DFT results

| compound | symmetry | case | theory | result | experiment |
|---|---|---|---|---|---|
| hexagonal lanthanum oxide | - | neutral vacant O site (4-fold site), O-rich limit, 30-atom supercell | r²SCAN | formation energy 6.90 eV | - |
| Zn2SeO | Cmmm | - | GGA-PBE | bulk modulus 74 GPa | - |
| rhombohedral zinc germanium nitride (11-20) | R3m | 9.7 Å slab | r2SCANh | theoretical band gap 1.08 eV | bulk ZnGeN2 (Pna21): band gap = 3.3 eV (approximate value) |
| cubic palladium (111) | Fm-3m | 11.2 Å slab | GGA-PBE | work function 5.23 eV | work function = 5.67 eV ((111) face, from a review of measurements) |